[r2SCAN] MgZr8 [I4/mmm]: volume = 23.2 Å³/atom
[r2SCAN+rVV10] rhombohedral BiSc(BO3)2 [R-3, #148]: volume = 11.3 Å³/atom
[r2SCAN] tetragonal Ba3AlO5 [I4/mcm, #140]: volume = 16.9 Å³/atom
[r2SCAN] Sr3Au2 [R-3]: volume = 33.3 Å³/atom; vs observed: volume = 32.59 Å³/atom (diffraction)
[r2SCAN] orthorhombic KEr2CuSe4 [Cmcm, #63]: volume = 25.0 Å³/atom; vs observed: volume = 24.69 Å³/atom (diffraction)
[PBEsol] η-Ta2N3: volume = 9.8 Å³/atom
[r2SCAN+rVV10] chalcopyrite CdSnP2 [I-42d, #122]: volume = 25.2 Å³/atom
[HSE06] K2(H3PO4)(SeO4) [Pc]: volume = 13.9 Å³/atom
[r2SCAN] LiGe2P3 [Cmc21]: volume = 20.5 Å³/atom
[r2SCAN] orthorhombic MoPt2 [Immm, #71]: volume = 15.1 Å³/atom; vs observed: volume = 15.06 Å³/atom (diffraction)
[r2SCAN] BaSm2O4 [Pnma]: volume = 16.6 Å³/atom
[r2SCAN] tetragonal AgCuHgSiSe4 [I-4, #82]: volume = 24.1 Å³/atom
[HSE06+D3] orthorhombic CuTaS3 [Pnma, #62]: volume = 18.7 Å³/atom; vs observed: volume = 19.80 Å³/atom (diffraction)
[r2SCAN] orthorhombic Y20CrSi11 [Amm2, #38]: volume = 25.0 Å³/atom
[r2SCAN] Rh4Pt5 [I4/mmm]: volume = 14.7 Å³/atom
[r2SCAN] Zr5In2C3 [R-3m]: volume = 17.3 Å³/atom
[r2SCAN] monoclinic KV3O8 [P21/m, #11]: volume = 13.3 Å³/atom
[r2SCAN] tetragonal FeCo3Al2 [P4/mmm, #123]: volume = 11.4 Å³/atom
[r2SCAN] triclinic Cu3Nb2O8 [P-1, #2]: volume = 11.5 Å³/atom
[r2SCAN+rVV10] monoclinic HfTaSe4 [C2/m, #12]: volume = 23.5 Å³/atom
[PBEsol] tetragonal CuAlTe2 [I-42d, #122]: volume = 26.8 Å³/atom
[r2SCAN+rVV10] monoclinic Sc3AsTe3 [P21/m, #11]: volume = 26.6 Å³/atom
[r2SCAN+rVV10] Zr2RhCu [P21/m]: volume = 17.7 Å³/atom
[r2SCAN+U] CuMg2V2O8 [P21/c]: volume = 11.1 Å³/atom
[r2SCAN] Hf4GaC3 [P63/mmc]: volume = 14.4 Å³/atom
[HSE06] tetragonal LiNiNbO4 [P4122, #91]: volume = 11.0 Å³/atom
[r2SCAN] cubic In8As7N [F-43m, #216]: volume = 26.6 Å³/atom
[r2SCAN] rhombohedral Fe2Co2Al7 [R-3m, #166]: volume = 14.9 Å³/atom
[r2SCAN] Sc5ZrN4 [Cm]: volume = 14.1 Å³/atom
[PBEsol] monoclinic V2Cr2C3 [C2/m, #12]: volume = 9.5 Å³/atom
[r2SCAN] monoclinic ScZr5N4 [C2/m, #12]: volume = 14.5 Å³/atom
[r2SCAN] monoclinic Sm3Pd7Ga4 [C2/m, #12]: volume = 18.2 Å³/atom